DFT (PBEsol) predicts that Na6SO5 in P3, trigonal has a volume of 13.9 Å³/atom. RPBE predicts that the (11-20) surface of La2AgCuSi2 in P-6m2 (8.5 Å film) has a work function of 2.85 eV. DFT (PBE) gives a neutral Zn vacancy (site 5 of 6) in Zn2SeTe in P3m1 (36-atom cell, from the pure elements) a formation energy of 2.13 eV. optB88-vdW predicts that V_Ta^{×} in a sheet of tantalum disulphide (36 atoms per supercell) has a density of states within about 0.4 eV of the Fermi level of 0.392 states/eV per atom. r²SCAN+rVV10+SOC predicts that Ge_C^{×} (site 3 of 4) in Sn2Si3C4Ge in Cm, monoclinic (30 atoms per supercell) has a density of states within about 0.4 eV of the Fermi level of 0.092 states/eV per atom. DFT (PBEsol) gives the (111) surface of L12 Pt3Zn in Pm-3m (4.5 Å film) a surface energy of 1.84 J/m2. DFT (PBE) predicts that a (10-10)-oriented NiAs-type PtSb surface (film thickness 11.0 Å) has a density of states within about 0.2 eV of the Fermi level of 0.458 states/eV per atom. r²SCAN+D3(BJ) predicts that an isolated sheet of Bi3SbTe6 in Pm, monoclinic (2-layer) (remark: doubtful) has an ionization potential of 5.13 eV. rev-vdW-DF2 predicts that an isolated sheet of Ge2SeTe in P21/m, monoclinic (1-layer) has an ionization potential of 4.47 eV. HSE06@PBE gives an isolated sheet of BiSbTe3 in P2/m, monoclinic (2-layer) an ionization potential of 4.87 eV. r2SCAN meta-GGA predicts that a (10-10)-oriented ScNbInC surface in P63mc, hexagonal (film thickness 14.1 Å) (remark: doubtful: it includes the strain energy of another functional's geometry) has a surface energy of 2.24 J/m2. SevenNet-0 (machine-learned potential) predicts that C_N (next to 3 Al and 3 Sc) in ScInAlN3 in P3m1, trigonal (1-in-12 replacement) has a substitution energy of 2.19 eV. DFT (PBE) gives the (11-20) surface of WC-type NbN in P-6m2 (7.4 Å film) a surface energy of 2.84 J/m2. r2SCAN meta-GGA gives LaThIr6B4 in P6/mmm, hexagonal a formation energy of -0.73 eV/atom. r²SCAN+rVV10 gives a sheet of MgPbO2 in P4mm (2 layers) an ionization potential of 4.54 eV. DFT (PBE) gives an isolated sheet of TaVSn2S8 a magnetic moment of 0.12 μB/atom. PET-OMat-S (machine-learned potential) gives Rb4MoSe4 in P-43m, cubic a Poisson's ratio (Hill average) of 0.280, a longitudinal speed of sound in a polycrystal of 2.494 km/s, a transverse speed of sound in a polycrystal of 1.379 km/s and an elastic Debye temperature of 135.6 K. PET-OMat-S (machine-learned potential) gives In4GaP5 in Imm2, orthorhombic a bulk modulus of 61 GPa. LAK gives a (110)-oriented rubidium chloride surface in Pm-3m, cubic (film thickness 11.0 Å) an electron affinity of 0.74 eV. Experiment gives RbCl (Fm-3m) an electron affinity of 0.5 eV (film, photoelectric yield with synchrotron radiation). DFT-LDA predicts that the (110) surface of Ta2Nb4C3 in C2/m (11.9 Å film) has a mean distance to the nearest neighbour of 2.120 Å, a distance between the film's outermost nuclei of 10.79 Å and a shortest distance between two atoms of 2.040 Å. DFT (PBE) gives N_O (site 4 of 4) in MgZnW2O8 in P2, monoclinic (1-in-16 replacement) a lattice constant a of 4.740 Å, a lattice constant b of 5.806 Å, a lattice constant c of 4.992 Å, a mean distance from the doped site to its nearest neighbour of 1.866 Å and a change in volume per atom of 0.927 %. RPBE predicts that a (100)-oriented SnSi surface in I-4m2, tetragonal (film thickness 13.4 Å) has a density of states within about 0.2 eV of the Fermi level of 0.519 states/eV per atom. MACE-MPA-0 (machine-learned potential) predicts that V_Pd^{×} (10-fold site) in Pd6AlBBi in P-6, hexagonal (27-atom supercell, referenced to the pure elements) has a formation energy of 1.21 eV. PBE+D3(BJ) gives Ga_In^{×} in indium gallium zinc oxide in R3m, rhombohedral (28-atom supercell, referenced to the pure elements) (remark: doubtful: it includes the strain energy of another functional's geometry) a formation energy of -0.49 eV. PBE+D3(BJ) predicts that Ta5NbO9Se3 in P31m, trigonal (remark: doubtful: the cell and its end members may not have kept one structure) has an energy of mixing from Ta2O3Se and Nb2O3Se in the P3m1 structure of 2.439 meV/atom. revPBE+D3(BJ) predicts that Ag2Bi2TeSCl4 in Amm2 has a calculated band gap of 1.39 eV. HSE03 gives a sheet of GeBi2S2Te2 (remark: doubtful: the step to a band edge, which was taken from another method's bands, may not hold here) a calculated widest gap near the Fermi level of 0.215 eV and a calculated gap between filled and empty levels of 0.215 eV. DFT (PBE) gives HfCoSi in F-43m a calculated band gap of 0.00 eV. rigid-ion Morse (force field) gives BST 50/50 in I4mm, tetragonal (remark: doubtful) a volume of 12.5 Å³/atom. r2SCAN meta-GGA gives tellurium in P4/mmm, tetragonal a density of states within about 0.4 eV of the Fermi level of 0.570 states/eV per atom. DFT (PBEsol) predicts that the (111) surface of bcc Fe in Im-3m (9.7 Å film) has a mean distance to the nearest neighbour of 2.358 Å, a distance between the film's outermost nuclei of 8.681 Å and a shortest distance between two atoms of 2.334 Å. HSE06 hybrid DFT gives Ga_Si (site 1 of 5) in SnSi5C6 in P3m1, trigonal (1-in-15 replacement) (remark: doubtful) a net spin moment of the cell of 0.095 μB and a largest spin moment on one atom of 0.010 μB.